According to PBE, a neutral gallium antisite on the selenium site (GaSe) (site 1 of 3) in a sheet of Al5Ga3Te4Se4 (supercell size: 32 atoms) (remark: doubtful) has a net spin moment of the cell of 0.333 μB and a largest spin moment on one atom of 0.102 μB.

According to PBEsol, Ba6SiGeO10 (I-42m) has a volume of 16.5 Å³ per atom.

According to HSEsol, trigonal HfSSe (P3m1) has a calculated widest gap near the Fermi level of 1.165 eV and a calculated gap between filled and empty levels of 1.165 eV.

According to AM05, the neutral niobium self-interstitial (Nb_{i}) in rhombohedral NaLiNb2O6 (R3) (supercell size: 40 atoms) has a net spin moment of the cell of 1 μB and a largest spin moment on one atom of 0.474 μB.

According to PBEsol, the (100) surface of TaNb3N4 (Imm2) (7.4 Å film) has a work function of 4.05 eV.

At the PBEsol level, orthorhombic CoAgCu2 (Pmm2) shows a formation energy of 0.27 eV per atom.

At the HSE06@PBE level, orthorhombic ordered Sn0.5Ge0.5O2(0 1 0) (P21212) (d_slab = 5.1 Å) shows a calculated smallest direct gap of 2.239 eV.

According to PBE, a (001) surface slab of CoNiGeSi (roughly 9 angstroms thick, using the ordered phase's crystallographic axes, outermost cobalt atoms replaced by ruthenium) has a work function of 4.58 eV.

At the SevenNet-l3i5 (machine-learned potential) level, a neutral B vacancy (site 1 of 2) in HfZr2MoB8 (Pmmm) (24-atom cell, from the pure elements) shows a formation energy of 1.52 eV.

According to HSE06, a two-dimensional structure of hexagonal BP (boron monophosphide) (P63/mmc) (layer number N = 1) has a calculated smallest direct gap of 1.379 eV. Experimentally, BP (F-43m) has a smallest direct gap of 4.25 eV (film, photo- and electroreflectance).

According to PBEsol+U, a silicon-on-aluminum substitution (SiAl) in rhombohedral La2FeAlO6 (R-3) (sublattice concentration 1/4) has a net spin moment of the cell of 19 μB and a largest spin moment on one atom of 4.157 μB.

At the PBEsol level, a silver-on-copper substitution (AgCu) in fluorite-type Al2Cu (sublattice concentration 1/8) shows a lattice constant a of 5.762 Å, a mean distance from the doped site to its 8 nearest neighbours of 2.584 Å and a change in volume per atom of 2.143 %.

At the vdW-DF-C09 level, monoclinic SnPb3Se2Te2 (C2/m) (remark: doubtful: it includes the strain energy of another functional's geometry) shows a formation energy of -0.47 eV per atom.

At the MACE-MPA-0 (machine-learned potential) level, orthorhombic LaNiZnSi (Cmmm) shows a shear modulus (Hill average) of 41.59 GPa and a Young's modulus (Hill average) of 106.5 GPa.

At the r2SCAN+rVV10 level, a two-dimensional structure of monoclinic Bi2Sb2S3Te3 (Cm) (layer number N = 1) (remark: doubtful: it includes the strain energy of another functional's geometry) shows a formation energy of -0.21 eV per atom.

According to WC, PdPtCu6 (Fm-3m) (remark: doubtful: it includes the strain energy of another functional's geometry) has an energy of mixing from PtCu3 and PdCu3 in the Pm-3m structure of -4.957 meV/atom.

At the r2SCAN+D3(BJ) level, monoclinic CdZnCl2Br2 (Cm) shows a volume of 25.0 Å³ per atom.

At the PBE level, a neutral In-on-Ga antisite in In2GaAlP4 (Pmm2) (32-atom cell) shows a calculated widest gap near the Fermi level of 1.208 eV and a calculated gap between filled and empty levels of 1.208 eV. In experiments on undoped Al0.25Ga0.25In0.5P (alloy, F-43m), the band gap is 2.25 eV (disordered alloy, at direct-indirect crossover composition).

According to PBE, monoclinic Ta4Nb2N3 (C2/m) has a formation energy of -0.94 eV per atom.

At the r²SCAN level, a neutral vacant nickel site (VNi) (next to 2 Co, 2 Fe and 8 Ni) in tetragonal FeCoNi6 (P4/mmm) (supercell size: 32 atoms) shows a density of states within about 0.4 eV of the Fermi level of 0.792 states/eV per atom, a spin polarisation near the Fermi level of -65.86 %, a net spin moment of the cell of 36.86 μB and a largest spin moment on one atom of 3.165 μB.

According to PBEsol, a chlorine-on-oxygen substitution (ClO) in rutile iridium(IV) oxide (sublattice concentration 1/16) has a density of states within about 0.4 eV of the Fermi level of 0.479 states/eV per atom.

According to PBE, a neutral vacant nitrogen site (VN) in trigonal Li2ZrN2 (lithium zirconium nitride) (P-3m1) (supercell size: 45 atoms) has a mean outward shift of the defect site's first shell of neighbours of 0.097 Å and a largest shift of a host atom of 0.125 Å.

According to MACE-MPA-0 (machine-learned potential), a neutral vacant carbon site (VC) in alpha-niobium hemicarbide (Pnma) (24-atom simulation cell, C-rich chemical potentials) has a formation energy of 2.33 eV.

According to LDA, a two-dimensional structure of SnPtSe4 has an electron affinity of 4.93 eV.